formula; symmetry; case; expt.; functional; remark; result
monoclinic SnHfS4; #10; ultrathin sheet, 2-layer-thick film; -; r2SCAN+D3(BJ); -; cleavage energy 0.31 J/m2
trigonal SnTaS4; #164; neutral H at an interstitial site, 24-atom host supercell, chemical potentials taken from the elemental phases; -; LDA; doubtful: it includes the strain energy of another functional's geometry; formation energy 0.34 eV
(010) orthorhombic ordered Hf0.6Zr0.4N surface; #71; 6.8 Å thick; -; PBEsol; -; calculated band gap 0.00 eV
triclinic silica; #1; neutral Li at an interstitial site, 24-atom supercell; -; PBE; -; largest shift of a host atom 0.160 Å
wurtzite GaP; P63mc; -; GaP (P63mc): band gap 2.19 eV (nanostructure, film, 10 K, photoluminescence excitation); HSE06@PBE; -; calculated band gap 2.03 eV
cubic CrKRb2F6; -; -; a = 8.817 Å (diffraction); PBEsol; -; "density 3.679 g/cm³; mean distance to the nearest neighbour 2.209 Å; lattice constant a 8.789 Å; mean distance from Rb to its 12 nearest neighbours 3.121 Å"
trigonal PtSTe; #156; Cl on the Te site, 1 out of 9; -; PBEsol; -; substitution energy 0.55 eV
monoclinic ordered Hf0.2Zr0.4Ti0.4N; #12; Ta on the Zr site, 16.7% Ta doping; -; r²SCAN; -; density of states within about 0.4 eV of the Fermi level 0.371 states/eV per atom
(100) tetragonal ordered In0.8Al0.2P surface; #82; 18.5 Å thick; -; PBE; -; electron affinity 3.38 eV
monoclinic NiPt5V2Si8; #6; -; -; SevenNet-l3i5 (machine-learned potential); -; bulk modulus 179 GPa
(010) monoclinic NiPtGe2 surface; #11; 5.4 Å thick; -; PBE; -; work function 4.61 eV
tetragonal WGeSi; #107; -; -; MACE-MPA-0 (machine-learned potential); -; volume 14.4 Å³/atom
RhCoPtAl3; Immm; -; -; r²SCAN; -; density of states within about 0.4 eV of the Fermi level 0.336 states/eV per atom
(010) monoclinic B4N3P surface; #8; 4.1 Å thick; -; PBEsol; -; electron affinity 5.84 eV
titanium monosilicide; -; (010)-oriented slab, ~8 Å thick, outermost Ti replaced by Ta; -; PBE; -; density of states within about 0.2 eV of the Fermi level 0.696 states/eV per atom
hexagonal GaInO3; -; neutral Ga on the In site, 30-atom supercell; -; PBEsol; -; "mean outward shift of the defect site's first shell of neighbours -0.132 Å; largest shift of a host atom 0.133 Å"
cubic ordered Ba0.5Sr0.5Hf0.5Ti0.5O3; #216; La on the Ba site, 1 out of 4; -; r²SCAN; -; "lattice constant a 8.081 Å; mean distance from the doped site to its 12 nearest neighbours 2.776 Å; change in volume per atom -0.515 %"
PtPdGeSi; P21/m; (010) surface, 5.4 Å film; -; PBEsol; doubtful: it includes the strain energy of another functional's geometry; surface energy 1.54 J/m2
(10-10) trigonal In3Ag2 surface; #164; 8.3 Å thick; -; PBE; -; density of states within about 0.2 eV of the Fermi level 0.393 states/eV per atom
(11-20) rhombohedral BiNbLi2O6 surface; #148; 5.2 Å thick; -; PBEsol; -; electron affinity 5.57 eV
orthorhombic Al2B2N2AsP; #25; -; -; PBE+D3(BJ); -; "density 2.996 g/cm³; mean distance to the nearest neighbour 1.837 Å; mean distance from As to its 3 nearest neighbours 1.891 Å; mean distance from P to its 3 nearest neighbours 1.811 Å"
TiSSe; P3m1; Bi substituting for Se (site 3 of 3), 1 in 12; -; PBE+D3(BJ); -; "lattice constant a 3.411 Å; lattice constant c 17.43 Å; mean distance from the doped site to its 3 nearest neighbours 2.968 Å; change in volume per atom 1.141 %"
(001) monoclinic ordered Ge0.5Si0.5O2 surface; #14; 9.3 Å thick; -; r²SCAN; -; electron affinity 4.27 eV
(11-20) alpha-lithium aluminate surface; #166; 5.6 Å thick; -; PBE0@PBE; -; electron affinity 1.74 eV